compound & symmetry & theory & volume [Å^3/atom] & measured \\
\hline
Cs$_2$CdBr$_2$Cl$_2$ & I4/mmm, No. 139 & r2SCAN+rVV10 & 34.8 & - \\
Sm$_2$SnS$_5$ & Pbam, No. 55 & DFT-r2SCAN & 21.6 & - \\
Mg$_2$ZnS$_3$ & Cc, No. 9 & DFT-r2SCAN & 21.6 & - \\
Pd$_2$In$_2$O$_7$ & Fd$\bar{3}$m, No. 227 & DFT-r2SCAN & 11.2 & - \\
Ti6NiBi2 & P-62m & DFT-r2SCAN & 18.4 & - \\
demicheleite-(I) (BiSI) & - & r2SCAN+rVV10 & 30.9 & volume 29.62 Å³/atom (diffraction) \\
K$_2$Co(H$_2$P$_2$O$_7$)$_2$·2H$_2$O & P$\bar{1}$, No. 2 & r2SCAN+U & 11.5 & volume 11.66 Å³/atom (292 K, diffraction) \\
MgV$_5$O$_{12}$ & P1, No. 1 & r2SCAN+U & 13.4 & - \\
Cu$_2$InBS$_4$ & I$\bar{4}$, No. 82 & DFT-r2SCAN & 17.5 & - \\
Ag4GeP10 & R3m & DFT-r2SCAN & 19.7 & - \\
wurtz-stannite AgCd$_2$GaSe$_4$ & Pmn2$_1$, No. 31 & r2SCAN+rVV10 & 26.4 & - \\
SrMgF$_4$ & Cmcm, No. 63 & DFT-r2SCAN & 13.5 & SrMgF4 (P21): volume 13.31 Å³/atom (298 K, diffraction) \\
Zn$_3$Al$_2$S$_6$ & R3, No. 146 & DFT-r2SCAN & 20.7 & - \\
cubic Ba$_2$BiSbO$_6$ & - & DFT-r2SCAN & 15.8 & volume 15.79 Å³/atom (diffraction) \\
MoRhP & Pnma, No. 62 & DFT-r2SCAN & 13.6 & - \\
Sr8P5F & I-4 & r2SCAN+rVV10 & 27.4 & - \\
Cu(IO$_3$)$_2$ & P2$_1$, No. 4 & DFT-r2SCAN & 14.7 & - \\
Ca$_2$B$_2$O$_5$ & P2$_1$/c, No. 14 & DFT-r2SCAN & 12.0 & volume 11.98 Å³/atom (diffraction) \\
T′-Pr$_2$CuO$_4$ & - & DFT-r2SCAN & 14.0 & volume 13.69 Å³/atom (diffraction) \\
L10 FePd & P4/mmm, No. 123 & DFT-r2SCAN & 13.7 & - \\
Rb$_2$NaAl$_6$F$_{21}$ & C2, No. 5 & DFT-r2SCAN & 13.1 & volume 13.17 Å³/atom (diffraction) \\
monoclinic CaGa$_2$O$_4$ & - & DFT-r2SCAN & 13.2 & volume 13.29 Å³/atom (diffraction) \\
CaSn$_2$S$_3$ & P$\bar{3}$m1, No. 164 & DFT-r2SCAN & 24.4 & - \\
α-KHoW$_2$O$_8$ & - & DFT-r2SCAN & 13.0 & - \\
LaGaO$_3$ & Imma, No. 74 & DFT-r2SCAN & 11.8 & LaGaO3 (Pnma): volume 11.74 Å³/atom (diffraction) \\
Er$_2$Mo$_2$C$_3$ & C2/m, No. 12 & DFT-r2SCAN & 14.4 & volume 14.35 Å³/atom (diffraction) \\
K$_2$SiAs$_2$ & Ibam, No. 72 & r2SCAN+rVV10 & 29.0 & - \\
LaF$_3$ & P6$_3$cm, No. 185 & DFT-r2SCAN & 13.7 & volume 13.62 Å³/atom (diffraction) \\
LiYbO$_2$ & I4$_1$/amd, No. 141 & DFT-r2SCAN & 12.0 & - \\
Y$_4$N$_2$SeS$_2$ & C2/m, No. 12 & DFT-r2SCAN & 21.9 & - \\
YbPd2Ge2 & I4/mmm & DFT-r2SCAN & 18.3 & - \\
Ti$_6$CN$_2$ & P4$_2$/mnm, No. 136 & DFT-r2SCAN & 12.5 & - \\